PW91 run on NbMoAl10 (R-3) (remark: doubtful: it includes the strain energy of another functional's geometry) finished: ΔEf = -0.24 eV per atom
r2SCAN run on BaSc2TiO6 (R32) finished: mean atomic volume = 13.2 Å³ per atom
PBE run on TiSnS4 (P-3m1), on the lattice of HfSnS4 (remark: doubtful) finished: CBM effective mass = 0.82 mₑ
r2SCAN run on 2H-MoS2 (P63/mmc) finished: calculated direct gap Eg,dir = 1.772 eV
PBE+D3(BJ) run on rhombohedral antimony triselenide (R-3m) finished: mean atomic volume = 26.2 Å³ per atom; vs measured: Sb2Se3 (Pnma): volume 26.92 Å³/atom (diffraction)
LDA run on wurtzite BeTe (P63mc), +1.5% uniaxial strain along [11-20], other dimensions held finished: strain energy per atom = 1.600 meV/atom, applied uniaxial stress (σ > 0 for tension) = 1.827 GPa
HSE06@PBE run on CdSeMoO6, 2D sheet, in-plane strain: -3%, biaxial finished: calculated direct gap Eg,dir = 5.029 eV
PBE run on ScGa2AlO6 (R3), +1% strain along [11-20], no Poisson relaxation finished: average distance from each atom to its closest neighbor = 1.946 angstrom, shortest center-to-vertex distance in the O coordination polyhedron = 1.906 angstrom, maximum first-shell O–neighbour separation r_max = 2.214 angstrom
PBE run on Be12Zr (I4/mmm) finished: mean atomic volume = 9.0 Å³ per atom
MACE-MPA-0 (machine-learned potential) run on TiNbO4 (I-4m2), +1.5% uniaxial strain along [001] finished: strain energy per atom = 0.968 meV/atom, applied uniaxial stress (σ > 0 for tension) = 1.663 GPa
PBE run on MnGaAlS4, 2D sheet, uniaxially strained in-plane by +4.5%, normal to a shortest lattice vector, remaining dimensions unchanged (remark: doubtful) finished: workfunction = 3.78 eV
PBE+D3 run on Ge2SiN4 (R3m), -0.75% equibiaxial strain in (0001) finished: harmonic mean of the directional hole effective masses = 0.706 mₑ
PBE run on zirconium silicate (F-43m) finished: ΔEf = -3.04 eV per atom; vs measured: ZrSiO4 (phase not stated): formation enthalpy -2033.4 kJ/mol (298 K)
MACE-MPA-0 (machine-learned potential) run on Ba3HfPb2O9 (P4/mmm) finished: mean atomic volume = 15.9 Å³ per atom
PBEsol run on Al4PAs2Sb (Pmm2), +2% equibiaxial strain in (001) (remark: without LO-TO splitting) finished: highest-frequency Γ mode without LO–TO splitting = 406 cm-1
EAM (force field) run on Co2PdNi3 (P3m1) finished: bulk modulus K = 170 GPa
PBEsol run on MgCNi3 (Pm-3m) finished: DOS near EF (about ±0.2 eV) = 0.865 states/eV per atom, direction-averaged Drude plasma frequency = 3.373 eV, bulk resistivity × MFP, directional mean = 11.17 10⁻¹⁶ Ω m²; vs measured: plasma energy 2.11 eV (polycrystal, 300 K, Drude-Lorentz fit to infrared conductivity)
SevenNet-0 (machine-learned potential) run on cubic Laves phase Au2Pb, +3.6% equibiaxial strain in (110) finished: mean atomic volume = 22.9 Å³ per atom; vs measured: unstrained Au2Pb (Fd-3m): volume 20.75 Å³/atom (diffraction)
RPBE run on NbW3S8 (P-6m2), -2% strain applied along the [0001] axis finished: DOS near EF (about ±0.4 eV) = 0.186 states/eV per atom
LDA run on Ga3TeSeS, 2D sheet finished: harmonic mean of the directional hole effective masses = 0.213 mₑ
r2SCAN run on Ba6ZrSnO2 (P4/mmm), +1% uniaxial strain along [001] finished: DOS near EF (about ±0.2 eV) = 1.127 states/eV per atom
r2SCAN run on Pd3P (I-4) finished: DOS near EF (about ±0.4 eV) = 0.389 states/eV per atom
PBE run on TiSnO4 (P-3m1), at 2 GPa finished: lattice constant a = 6.063 angstrom, unit cell dimension c = 9.955 angstrom, ρ = 2.417 g cm⁻³, average distance from each atom to its closest neighbor = 1.844 angstrom, ⟨d⟩ from the Ti site to its 4 NNs = 1.818 angstrom
PET-OMAD-S (machine-learned potential) run on CsRb3Au4 (P4/mmm), P4/mmm order with 50% unlike pairs finished: mean atomic volume = 33.6 Å³ per atom